Task: estimate the r2SCAN result for SrAgAs [P63/mmc].
Answer: cell volume per atom 25 Å³/atom
As measured, it has a volume of 24.55 Å³/atom (diffraction).

Q: What does perturbation theory (r2SCAN) give for Ag3TaTe4 [P-43m] (temperature: 300, bands: hse06, carriers: electrons, doping: 19)?
A: The clamped-ion permittivity ε∞ used for AMSET transport calculations is 6.4.